DFT results

formula; space group; system; experiment; method; result
4H-SiC; #186; -2.4% biaxial strain parallel to (0001); unstrained SiC (R3m): volume 10.35 Å³/atom (diffraction); GFN1-xTB (tight binding); mean atomic volume 11 Å³/atom
Pb₂YTaS₆; #12; -; -; PBE; electron band mass 0.46 m_0
PtSi; Pm-3m; -; -; PBEsol; "mean density of states in a window of roughly ±0.2 eV centred on E_F 0.327 states/eV per atom; average Fermi velocity 9.716 10⁵ m/s; total-energy difference E − E_Pnma 445.1 meV/atom"
Ba₂SrTi₃O₉; #99; -; -; SevenNet-0 (machine-learned potential); ΔE_f -3.2 eV per atom
Na₄SiGeO₆; #8; under 6 GPa; -; PBE+D3(BJ); calculated bandgap energy 3.6 eV
ordered Sn₀.₂₅Si₀.₇₅; #115; -3% biaxial strain parallel to (001); -; LDA; lowest zone-center optical phonon frequency (negative if imaginary) 88.31 cm⁻¹
BaRu₂P₂; #139; -; -; PBE; "density ρ 6.646 g/cm³; average nearest-neighbor distance ⟨d_NN⟩ 2.551 Å; lattice parameter along the a axis 4.056 Å; cell parameter along the c axis 12.19 Å; mean bond length between the Ba site and its 16 nearest neighbours 3.552 Å"
Sc₂GaAlO₆; #8; -; -; PBEsol; electron band mass 0.48 m_0